{"formula": "ErFe4Al9Si6", "sg": "P42/nmc", "xc": "HSE06", "remark": "4f levels left out", "calculated band gap Eg [eV]": 0.00}
{"formula": "C8H9F8N4NiP", "sg": "C2/c", "xc": "r²SCAN+rVV10", "calculated band gap Eg [eV]": 2.38}
{"formula": "Mg2Au9Zn", "sg": "P4/mmm", "xc": "r2SCAN", "calculated band gap Eg [eV]": 0.00}
{"formula": "AgCu2TeSe", "sg": "P21/m", "xc": "HSE06", "calculated band gap Eg [eV]": 0.00}
{"formula": "SrMgNiF6", "sg": "P-31c", "xc": "HSE06", "calculated band gap Eg [eV]": 6.64}
{"formula": "Eu2ZnN2", "sg": "I4/mmm", "xc": "HSE06", "calculated band gap Eg [eV]": 0.00}
{"formula": "praseodymium ruthenate", "sg": "Fd-3m", "xc": "HSE06", "remark": "4f levels left out", "calculated band gap Eg [eV]": 1.56, "measured": "band gap = 0.25 eV (at an unstated temperature, from the optical conductivity)"}
{"formula": "C9H12N2O4", "sg": "Cc", "xc": "HSE06", "calculated band gap Eg [eV]": 6.11}
{"formula": "MgNi3Si2", "sg": "P6/mmm", "xc": "HSE06", "calculated band gap Eg [eV]": 0.00}
{"formula": "Rb2ThI4Cl2", "sg": "C2/m", "xc": "HSE06", "calculated band gap Eg [eV]": 4.06}
{"formula": "Ca3Cu2Ga3", "sg": "Cmcm", "xc": "r2SCAN", "calculated band gap Eg [eV]": 0.00}
{"formula": "NaCd(CO3)2", "sg": "C2/c", "xc": "HSE06", "calculated band gap Eg [eV]": 0.00}